| compound | space group | system | theory | average volume per atom [Å³/atom] | expt. |
|---|---|---|---|---|---|
| CoNi3O4 | P2/m | -0.75% uniaxial strain along [100] | DFT-PBEsol | 8.8 | - |
| In6PAs5 | P3m1 | - | GFN1-xTB (tight binding) | 27.9 | - |
| In₈SeSTe₆ | Cmm2 | 3 GPa | PET-MAD-S 1.6 (machine-learned potential) | 28.2 | - |
| rock-salt ScSb | Fm-3m | - | DFT (r2SCAN) | 25.5 | volume 25.05 Å³/atom (diffraction) |
| ordered Si₁.₅Ge₀.₅C | Cm | 6 GPa | SevenNet-l3i5 (machine-learned potential) | 12.8 | - |
| intermetallic NbRh₃ | Pm3̄m | 7.5 GPa | PET-OMat-S (machine-learned potential) | 14.4 | NbRh3 (Pm-3m) at ambient pressure: volume 14.43 Å³/atom (diffraction) |
| intermetallic MnFeNi₆ | P4/mmm | - | PET-OMat-S (machine-learned potential) | 11.2 | - |
| indium gallium aluminum nitride (In₂GaAlN₄) | Pm | [001] axis strained uniaxially by -2% | GFN1-xTB (tight binding) | 14.8 | - |
| magnesium tin oxide (MgSnO₂) | Cm | - | DFT-PBE | 16.3 | - |
| ordered Sn₁.₅Si₀.₅Pb | Cm | - | PET-OMat-S (machine-learned potential) | 35.6 | - |
| SnGe₂SiO₈ | Pm | [010] axis strained uniaxially by -1.5% | MACE-MPA-0 (machine-learned potential) | 9.9 | - |
| magnesium zinc indium oxide (MgZnIn₄O₈) | F4̄3m | - | DFT-PBE | 13.2 | - |
| rutile GeO₂ | - | (100)-plane biaxial strain: +1% | DFT (r2SCAN) | 9.4 | unstrained GeO2 (P42/mnm): volume 9.26 Å³/atom (diffraction) |
| AlBN₂ | Cm | (100)-plane biaxial strain: -1.6% | DFT (LDA) | 8.6 | - |
| Hg3S2Se | P3m1 | - | DFT (r2SCAN) | 27.2 | - |
| TiGe₂O₆ | C2 | [001] axis strained uniaxially by +3% | PET-MAD-S 1.6 (machine-learned potential) | 15.5 | - |
| platinum germanide (PtGe) | R3̄m | - | DFT-PBE | 22.4 | PtGe (Pnma): volume 16.14 Å³/atom (diffraction) |
| cadmium nickel silicide (CdNi₂Si) | P6₃/mmc | - | DFT-PBEsol | 13.6 | - |
| Mo₃Si₅C₈ | P3m1 | (0001)-plane biaxial strain: +1.5% | PET-MAD-S 1.6 (machine-learned potential) | 11.5 | - |
| BaMn2Sb2 | I4/mmm | - | DFT-PBEsol | 25.3 | - |
| Sc2AgSn | F-43m | - | DFT-PBE | 21.9 | - |
| strontium hafnium phosphide (SrHfP₂) | R3̄m | 0.5 GPa | DFT-PBEsol | 21.7 | - |
| Ga₃AlPAs₃ | Cm | (010)-plane biaxial strain: +1.6% | SevenNet-l3i5+D3(BJ) (machine-learned potential) | 22.5 | - |
| ordered Ga₀.₅Al₀.₅P | R3m | - | DFT-PBE | 20.9 | - |